Compound & Symmetry & System & Functional & Remark & Volume [Å³/atom] & lab value \\
\hline
SnCdO$_{2}$ & P4mm & - & rVV10 & - & 18 & - \\
dhcp Al & P63/mmc & at 3 GPa & optB88-vdW & - & 16 & Al (Fm-3m) at ambient pressure: volume = 16.41 Å³/atom (diffraction) \\
ScAgS$_{2}$ & R3m & - & PET-OMat-S (machine-learned potential) & - & 21 & - \\
Nb$_{2}$Ru$_{3}$N$_{5}$ & R-3m & - & DFT-PBE & - & 10 & - \\
SnZrTi$_{2}$O$_{8}$ & I-4 & uniaxially strained by -2.4% along [001] & rigid-ion Morse (force field) & - & 11 & - \\
dhcp Co & P63/mmc & - & DFT-PBEsol & - & 10 & Co (Fm-3m): volume = 11.17 Å³/atom (diffraction) \\
TiZrBa$_{2}$O$_{6}$ & Fm-3m & ε$_{biax}$ = -1.6% in the (110) plane & LDA+U+SOC & - & 13 & - \\
Fe$_{3}$LaBa$_{2}$O$_{9}$ & P-3m1 & - & PET-OMat-S (machine-learned potential) & - & 13 & - \\
NbVLi$_{2}$O$_{6}$ & Amm2 & - & DFT-PBE & - & 13 & - \\
selenium & P3$_{1}$21 & - & PBE+D3(BJ) & - & 24 & volume = 26.10 Å³/atom (diffraction) \\
CdHgTe2 & P-4m2 & - & r²SCAN+D3(BJ) & - & 35 & - \\
NiPt$_{2}$PdSi$_{4}$ & Pm & 2 GPa & PET-MAD-S 1.6 (machine-learned potential) & - & 14 & - \\
Mg2ZrSnO6 & P4/mmm & - & DFT-PBE & - & 13 & - \\
thiospinel nickel cobalt sulfide & - & - & DFT (r2SCAN) & - & 14 & - \\
NbW$_{2}$ZrC$_{4}$ & Pmm2 & 5 GPa & PET-OMat-S (machine-learned potential) & - & 11 & - \\
SnPbCs$_{2}$Cl$_{6}$ & P4/m & uniaxially strained by -2% along [110] & PET-OMAD-S+D3(BJ) (machine-learned potential) & - & 32 & - \\
ScAu2 & I4/mmm & - & DFT-PBEsol & - & 18 & - \\
Cu2HfVO4 & P4/mmm & - & SevenNet-l3i5 (machine-learned potential) & - & 11 & - \\
CdNi$_{4}$Ce & F-43m & uniaxially strained by -1.5% along [001] & PET-OMat-S (machine-learned potential) & - & 15 & unstrained CdNi4Ce (F-43m): volume = 14.72 Å³/atom (diffraction) \\
HfZn$_{2}$GeO$_{6}$ & R3 & - & DFT-PBE & - & 11 & - \\
Nb$_{2}$ZrPb$_{3}$O$_{9}$ & P4/mmm & - & SevenNet-l3i5 (machine-learned potential) & - & 14 & - \\
Sn$_{3}$SiO$_{8}$ & Pmmm & - & rigid-ion Morse (force field) & - & 11 & - \\
PbBi2RuO6 & Pmm2 & - & DFT (r2SCAN) & - & 16 & - \\
Ir$_{3}$La & R-3m & ε$_{biax}$ = -1.6% in the (0001) plane & PET-MAD-S 1.6 (machine-learned potential) & - & 18 & - \\
ReY$_{3}$B$_{7}$ & Cmcm & - & PET-OMat-S (machine-learned potential) & - & 12 & volume = 11.86 Å³/atom (diffraction) \\
HfMg$_{2}$SiO$_{6}$ & R3 & - & PET-OMat-S (machine-learned potential) & - & 10 & - \\
Al$_{6}$Pt$_{6}$W & Cm & - & DFT-PBEsol & - & 16 & - \\
NbVO$_{4}$ & Cmmm & - & SevenNet-0 (machine-learned potential) & - & 12 & - \\
AlCuAg$_{2}$ & I-4m2 & - & rVV10 & - & 16 & - \\
Nb$_{2}$PbCaO$_{6}$ & P4/mmm & - & DFT-PBEsol & - & 13 & - \\
NbTa$_{2}$C$_{2}$Si & I4mm & - & DFT-PBEsol & - & 14 & - \\
Mn2PtPd & Pmmm & - & PET-OMat-S (machine-learned potential) & doubtful: it relaxed to a cell whose proportions differ from the given one's by over 8% & 15 & - \\